WMo2S6 (tungsten molybdenum sulfide), atomically thin sheet
functional: RPBE+SOC
mh* (harmonic average over directions): 0.471 m₀

B1 HfC
functional: PBE+SOC
mean atomic volume: 12.5 Å^3/atom

rutile TiO2 (space group P4_2/mnm), -1% uniaxial strain along [100]
functional: GW (G0W0 from PBEsol)
remark: doubtful: the step to a band edge, which was taken from another method's bands, may not hold here
calculated VBM–CBM gap: 3.24 eV
lab value: unstrained TiO2 (rutile, P42/mnm): band gap 3.0 eV

cubic TiC, at 10 GPa
functional: rSCAN
D(E) averaged from about 0.2 eV below to about 0.2 eV above EF: 0.128 states/eV per atom

InGa5NAs5 (space group P3m1)
functional: PBE
ΔHf: -0.14 eV/atom

Cu2TlTe2 (copper thallium telluride) (space group I4/mmm), +1% biaxial strain in the (001) plane
functional: PET-MAD-S 1.6 (machine-learned potential)
total energy per atom referenced to zero strain: 0.703 meV atom⁻¹
average of the two in-plane principal stresses (tension taken as positive): 0.449 GPa

CsLaTi2S6 (cesium lanthanum titanium sulfide) (space group P-6m2), at 4.5 GPa
functional: PW91
mean atomic volume: 21.0 Å^3/atom

Sb2Se3, atomically thin sheet, +1% uniaxial strain along a shortest lattice vector
functional: PBEsol
mh* (harmonic average over directions): 0.841 m₀
total energy per atom referenced to zero strain: 0.535 meV atom⁻¹
σ2D (uniaxial, tensile positive): 0.455 N/m

rutile TaO2
functional: PBE
ΔHf: -2.57 eV/atom

In3GaSe2S2 (space group P3m1), +4.5% biaxial strain in the (0001) plane
functional: PBE+D3(BJ)
total energy per atom referenced to zero strain: 24.63 meV atom⁻¹
average of the two in-plane principal stresses (tension taken as positive): 3.092 GPa

Ba3HfZr2O9 (barium hafnium zirconium oxide) (space group P4/mmm)
functional: r2SCAN
ΔHf: -3.69 eV/atom

NbW intermetallic (space group Pm-3m)
functional: PW91
D(E) averaged from about 0.2 eV below to about 0.2 eV above EF: 0.570 states/eV per atom
⟨vF⟩: 8.438 10⁵ m/s

As3N5 (space group Imm2), +2.4% biaxial strain in the (100) plane
functional: r2SCAN
distance from As to its farthest first-shell neighbor: 1.888 angstrom
perpendicular strain ε⊥ along the (100) normal: -0.151 %

Ga4P3As (space group Cm)
functional: SevenNet-0 (machine-learned potential)
bulk modulus B: 71 GPa

LaTaO4 (space group Cmc21)
functional: r2SCAN
distance from La to its farthest first-shell neighbor: 2.934 angstrom

Cs4BiTaCl12 (cesium bismuth tantalum chloride) (space group R-3m), +1% biaxial strain in the (0001) plane, other dimensions held
functional: PBE
mh* (harmonic average over directions): 3.545 m₀
total energy per atom referenced to zero strain: 0.297 meV atom⁻¹
average of the two in-plane principal stresses (tension taken as positive): 0.123 GPa

GeSi4C5 (space group R3m)
functional: GFN1-xTB (tight binding)
lowest zone-centre optic mode frequency (negative when imaginary): 118.7 cm^-1

Ge5SiN8 (space group I-4)
functional: WC
remark: doubtful: it includes the strain energy of another functional's geometry
ΔHf: -0.23 eV/atom

HgZnTe2 (mercury zinc telluride) (space group P3m1)
functional: MACE-MPA-0+D3(BJ) (machine-learned potential)
lowest zone-centre optic mode frequency (negative when imaginary): 30.13 cm^-1

Pb2SnTiO6 (lead tin titanium oxide) (space group P4mm), -1% uniaxial strain along [100]
functional: PET-OMAD-S (machine-learned potential)
total energy per atom referenced to zero strain: 0.793 meV atom⁻¹
stress along the uniaxial loading direction (positive for tension): -1.929 GPa

Ga2PSb (space group P-4m2)
functional: PET-OMAD-S (machine-learned potential)
bulk modulus B: 61 GPa

ZnAl2Se4 (space group Fd-3m), on the lattice of ZnMn2Se4
functional: PBE
mean NN distance: 2.513 angstrom
average distance from the Al site to its 6 nearest neighbors: 2.575 angstrom

KNa2AuO2 (potassium sodium gold oxide) (space group Imm2)
functional: vdW-DF-C09
mean atomic volume: 19.5 Å^3/atom
lab value: KNa2AuO2 (Pnnm): volume 18.71 Å³/atom (diffraction)

YSc2In2N5 (space group Cmcm)
functional: PBEsol
remark: doubtful: it includes the strain energy of another functional's geometry
ΔE vs. I4mm order: 4.170 meV atom⁻¹